First-principles data

1. Si2CGe (space group P3m1): DFT (PBEsol) unit cell dimension a 3.439 angstrom, cell length c 11.76 angstrom
2. HfSi4C5 (space group I-4), (100)-oriented surface, 10.6 Å film: SevenNet-0 (machine-learned potential) surface energy 3.36 J/m²
3. Zr3GeO8 (space group Cmmm), In substituting for Zr (site 1 of 2), 1 in 12: DFT (PBE) calculated widest band gap in the vicinity of the Fermi level 2.422 eV, calculated energy gap between occupied and unoccupied states 0.000 eV
4. defect stannite ZnIn2Se4: HSE06@PBE calculated minimum vertical band gap 1.679 eV [experiment: ZnIn2Se4 (I-42m): band gap = 1.82 eV (film, 293 K, optical absorption)]
5. LiSbO3 (space group R-3): SevenNet-l3i5 (machine-learned potential) E_f -1.69 eV/atom
6. TaNbC (space group P3m1), (11-20)-oriented surface, 6.3 Å film: optB88-vdW electron work function 3.85 eV
7. trigonal Te, (0001)-oriented surface, 9.9 Å film: DFT (PBE) mean nearest-neighbour distance 2.817 angstrom, film thickness measured between the outermost atomic centers 7.118 angstrom, smallest interatomic separation 2.733 angstrom
8. ordered Mg0.5Zn0.5Cl2 (space group P2/m): PBE+D3(BJ) minimum optical phonon frequency ω_min at the Γ point (imaginary modes negative) 81.54 cm-1, mean clamped-ion dielectric constant 3.226
9. GaAl5N6 (space group P31m), (10-10)-oriented surface, 14.1 Å film: DFT (PBEsol) electron affinity (EA) 2.98 eV
10. TaW2Mo3 (space group Cmm2), (010)-oriented surface, 4.5 Å film: vdW-DF-cx calculated band-gap energy 0.00 eV
11. Fe2HfO4 (space group Fd-3m): DFT (PBEsol) E_f -1.94 eV/atom
12. ordered Ta0.75Nb0.25 (space group Fm-3m): WC density of states within about 0.4 eV of the Fermi energy 1.344 states/eV per atom
13. CuPt-ordered InAlP2 (space group R3m), neutral P vacancy (next to 1 Al and 3 In), 28-atom cell, from the pure elements: MACE-MPA-0 (machine-learned potential) formation energy E_f 1.87 eV
14. In2AlP3 (space group P3m1), Te-on-P substitution (next to 4 In), 1 in 12: DFT (PBE) (remark: doubtful) energy of substitution 1.00 eV
15. SnGe2N4 (space group Imma), Si-on-N substitution (next to 3 Ge and 1 Sn), 1 in 16: DFT (PBE) (remark: doubtful: it includes the strain energy of another functional's geometry) energy of substitution 1.63 eV
16. HgZnSeTe (space group P3m1): rSCAN (remark: doubtful: the gap is so narrow that the bands may be inverted) average electron effective mass 0.04 m0
17. V3B2 (space group P4/mbm), (100)-oriented surface, 11.4 Å film: DFT (LDA) (remark: doubtful: it includes the strain energy of another functional's geometry) surface energy 4.48 J/m²
18. Sn3S4Se2 (space group C2/m), freestanding sheet, 1 layer: vdW-DF-C09 electron affinity (EA) 5.42 eV
19. MgZnO2 (space group Pmc21), (010) surface, 5.6 Å film: HSE06@PBE calculated minimum vertical band gap 3.804 eV [experiment: MgZnO2 (alloy, P63mc): band gap = 4.5 eV (film)]
20. Zn3S2Se (space group P21), neutral Se-on-S antisite (site 2 of 2), 24-atom cell, from the pure elements: WC (remark: doubtful: it includes the strain energy of another functional's geometry) formation energy E_f 0.30 eV
21. WMoN2 (space group P63/mmc): DFT (PBEsol) density of states within about 0.4 eV of the Fermi energy 0.401 states/eV per atom
22. TiMoN2 (space group P-3m1), (10-10) surface, 7.4 Å film: DFT (LDA) electron work function 4.25 eV
23. MgTiO3, slab cut parallel to the (0001) plane, about 9 Å thick, with Sn for the outermost Mg: DFT (PBE) electron affinity (EA) 2.77 eV
24. FeB-type MnB: DFT (PBE) magnetic moment 0.92 μB/atom [experiment: saturation moment per atom = 0.96 μB]
25. GaAlP2 (space group R3m): DFT (PBE) cell volume per atom 20.9 Å^3/atom
26. Ga3P2As (space group I-4m2), (100) surface, 7.8 Å film: DFT (PBEsol) electron affinity (EA) 4.18 eV
27. rock-salt RbCl (space group Fm-3m), (001)-oriented surface, 13.4 Å film: MS2 (remark: doubtful: it includes the strain energy of another functional's geometry) surface energy 0.12 J/m²
28. ZnTe, slab cut parallel to the (10-10) plane, about 7 Å thick: hybrid DFT (HSE06) electron affinity (EA) 3.02 eV
29. ordered Sn0.25Ge0.75 (space group P-4m2): DFT (PBE) cell volume per atom 26.9 Å^3/atom
30. CoCuSi4 (space group R-3m): DFT (PBEsol) E_f -0.25 eV/atom
31. α-PbO2-type SnO2: hybrid DFT (HSE06) calculated widest band gap in the vicinity of the Fermi level 2.670 eV, calculated energy gap between occupied and unoccupied states 2.670 eV [experiment: SnO2 (Pbcn): band gap = 3.74 eV (film, optical transmission)]
32. NbCo2Al (space group P4/mmm), (110) surface, 7.9 Å film: MACE-MPA-0 (machine-learned potential) surface energy 2.08 J/m²